DFT results

[PBE+D3(BJ)] Se (P3121): a-axis length = 4.060 angstrom, lattice parameter c = 5.130 angstrom, D_calc = 5.373 g/cm3, mean nearest-neighbour distance = 2.442 angstrom [measured: a = 4.364, c = 4.959 Å (gray, hexagonal), density 4.82 g/cm³ (hexagonal-rhombohedral (grey, metallic))]
[DFT (PBE)] MnP-type CrP (#62), -4.5% equibiaxial strain in (100): a-axis length = 5.530 angstrom, length of lattice vector b = 2.925 angstrom, lattice parameter c = 5.675 angstrom, D_calc = 6.003 g/cm3, mean nearest-neighbour distance = 2.300 angstrom, shortest Cr nearest-neighbour distance = 2.300 angstrom [measured: CrP (Pnma): a = 5.36, b = 3.11, c = 6.02 Å (on the paper's own axes); unstrained CrP (Pnma): density 5.49 g/cm³ (theoretical density)]